{"formula": "monoclinic Cu₂Ga₂Se₃Te", "sg": "C2", "xc": "r2SCAN", "harmonic average of the effective mass of holes over crystal directions [m₀]": 0.200}
{"formula": "tetragonal LaIrAsO", "sg": "P4/nmm", "xc": "vdW-DF-C09", "DOS within ~0.2 eV of EF [states/eV per atom]": 0.318}
{"formula": "Sr3PbSe4", "sg": "P4/mmm", "case": "+1% biaxial strain in the (001) plane", "xc": "PBEsol", "cell volume per atom [Å3/atom]": 30}
{"formula": "orthorhombic CdSbP", "sg": "I2₁2₁2₁", "xc": "PBEsol", "DOS within ~0.2 eV of EF [states/eV per atom]": 0.013}
{"formula": "hexagonal LaCuO₂", "sg": "P6₃/mmc", "case": "ε_biax = +0.5% in the (0001) plane", "xc": "r2SCAN", "remark": "without LO-TO splitting", "ω_max(Γ) [1/cm]": 714, "lab value": "unstrained LaCuO2 (3-layer polytype, R-3m): highest zone-centre phonon = 652 cm⁻¹ (powder, Raman)"}
{"formula": "orthorhombic LiZrNO", "sg": "Pmmn", "xc": "LDA+U", "calculated electronic band gap [eV]": 1.7}
{"formula": "monoclinic NbWTe₄", "sg": "P2/m", "xc": "HSE06", "calculated electronic band gap [eV]": 0.0}
{"formula": "tetragonal BaSrZn", "sg": "P4/mmm", "case": "using the BaCaZn cell parameters", "xc": "PBEsol", "bulk resistivity × MFP, c direction [10⁻¹⁶ Ω m²]": 27.71}
{"formula": "hexagonal Cu₃Sn", "sg": "P6₃/mmc", "xc": "LDA+SOC", "remark": "doubtful", "DOS within ~0.2 eV of EF [states/eV per atom]": 0.286}
{"formula": "tetragonal MgZn₂Te₃", "sg": "P-4m2", "xc": "r2SCAN", "remark": "without LO-TO splitting", "ω_max(Γ) [1/cm]": 306}
{"formula": "monoclinic Ba₂HfZrP₄", "sg": "P2/m", "xc": "PBEsol", "elastic-constant Debye temperature TD [K]": 319.6}
{"formula": "tetragonal Mn₂B", "sg": "I4/mcm", "xc": "r2SCAN", "remark": "without LO-TO splitting", "ω_max(Γ) [1/cm]": 637}
{"formula": "Mo3SnS6Se2", "sg": "P3m1", "xc": "rVV10", "bulk modulus B0 [GPa]": 52}
{"formula": "chalcostibite CuSbS2", "sg": "Pnma", "xc": "r2SCAN", "a-axis length [Å]": 6.083, "b-axis length [Å]": 3.792, "c lattice constant [Å]": 14.56, "ρ [g/cm^3]": 4.933, "mean nearest-neighbor separation [Å]": 2.328, "d_min(Cu–first shell) [Å]": 2.282, "lab value": "a = 6.016, b = 3.797, c = 14.499 Å (powder XRD, on the paper's own axes), density = 5.011 g/cm³ (chalcostibite, calculated from X-ray cell)"}
{"formula": "tetragonal In₂Al₂AsSb₃", "sg": "P-4m2", "case": "using the In₂Al₂PSb₃ cell parameters", "xc": "HSE06", "wavenumber of the lowest-lying optical phonon at the Brillouin zone centre (negative if imaginary) [1/cm]": 47.28}
{"formula": "K3AgC4N4", "sg": "R3c", "xc": "r²SCAN+D3(BJ)-ATM", "εs": 6}
{"formula": "Mg2CdZnS4", "sg": "I-42m", "xc": "PBEsol", "CBM effective mass [m₀]": 0.20}
{"formula": "monoclinic Hf₃ZrO₈", "sg": "C2/m", "xc": "LDA", "cell volume per atom [Å3/atom]": 12}
{"formula": "Heusler Co₂MnGa", "case": "uniaxial [111] strain of +3%", "xc": "PET-OMat-S (machine-learned potential)", "strain-induced change in total energy [meV per atom]": 9.772, "axial stress under uniaxial loading (tensile positive) [GPa]": 8.621}
{"formula": "rhombohedral Rb₂HfCl₆", "sg": "R-3", "xc": "HSE06", "calculated electronic band gap [eV]": 5.5}
{"formula": "Pt4GaSi", "sg": "P4/mmm", "xc": "MACE-MPA-0 (machine-learned potential)", "remark": "without LO-TO splitting", "ω_max(Γ) [1/cm]": 321}
{"formula": "orthorhombic Au₂Pt", "sg": "Immm", "case": "using the Rh₂Pt cell parameters", "xc": "HISS", "DOS within ~0.2 eV of EF [states/eV per atom]": 0.237, "Fermi velocity averaged over the Fermi surface [10⁵ m/s]": 12.72}
{"formula": "monoclinic HfMo₂PtS₈", "sg": "C2/m", "xc": "r2SCAN", "elastic-constant Debye temperature TD [K]": 277.9}
{"formula": "rhombohedral NbMo₂C₂", "sg": "R-3m", "xc": "PET-OMAD-S (machine-learned potential)", "Hill shear modulus [GPa]": 63.22, "aggregate Young's modulus Y (VRH) [GPa]": 175.5, "c11 [GPa]": 407.1, "c12 [GPa]": 168.9, "c13 [GPa]": 197.4, "c33 [GPa]": 421.8}